formula & space group & functional & volume per atom [A^3/atom] & experimental value \\
\hline
Sr$_6$P$_3$O$_2$ & I4/mmm, #139 & r²SCAN+rVV10 & 26 & - \\
KDA (KH$_2$AsO$_4$) & I$\bar{4}$2d, #122 & r2SCAN meta-GGA & 13 & - \\
V3RuRh6 & P21/m & r2SCAN meta-GGA & 13 & - \\
BaZnSb$_2$ & Pnma, #62 & r²SCAN+rVV10 & 30 & - \\
Sc$_2$RhZn & Pmma, #51 & r2SCAN meta-GGA & 17 & - \\
K$_3$Mg$_2$F$_7$ & I4/mmm, #139 & r2SCAN meta-GGA & 14 & - \\
ScAg$_5$ & P$\bar{6}$2m, #189 & r2SCAN meta-GGA & 18 & - \\
monoclinic TmSm$_{2}$Tl$_{3}$Se$_{6}$ & C2/m & r²SCAN+rVV10 & 29 & - \\
Ba$_4$Pt & Pm$\bar{3}$m, #221 & r2SCAN meta-GGA & 52 & - \\
TaMnIrAl & F$\bar{4}$3m, #216 & r2SCAN meta-GGA & 14 & - \\
RbFe$_2$F$_6$ & Pnma, #62 & r²SCAN+U & 15 & volume = 14.78 Å³/atom (296 K, diffraction) \\
Y3PdZn8 & R3m & r2SCAN meta-GGA & 18 & - \\
Fe$_2$RhPt & I4/mmm, #139 & r2SCAN meta-GGA & 14 & - \\
SrPd$_8$Cu$_4$ & I4/mmm, #139 & r2SCAN meta-GGA & 15 & - \\
Tl$_2$SbF$_5$ & Cmcm, #63 & r²SCAN+rVV10 & 18 & - \\
Hf$_2$TiGa$_2$ & P4/mbm, #127 & r2SCAN meta-GGA & 18 & - \\
Zr$_2$Ta$_3$Ga$_4$ & P2$_1$/c, #14 & r2SCAN meta-GGA & 18 & - \\
PoCl$_3$F & C2/m, #12 & r²SCAN+rVV10 & 27 & - \\
TiFePdGa & F$\bar{4}$3m, #216 & r2SCAN meta-GGA & 14 & - \\
KLaF$_4$ & Pnma, #62 & r2SCAN meta-GGA & 16 & - \\
AgAl$_5$ & P4/mmm, #123 & r2SCAN meta-GGA & 16 & - \\
NiPdZn2 & P4/mmm & r2SCAN meta-GGA & 13 & - \\
TiNb6Mo & Cmmm & r2SCAN meta-GGA & 18 & - \\
NbMo$_3$Fe$_8$ & P3m1, #156 & r2SCAN meta-GGA & 13 & - \\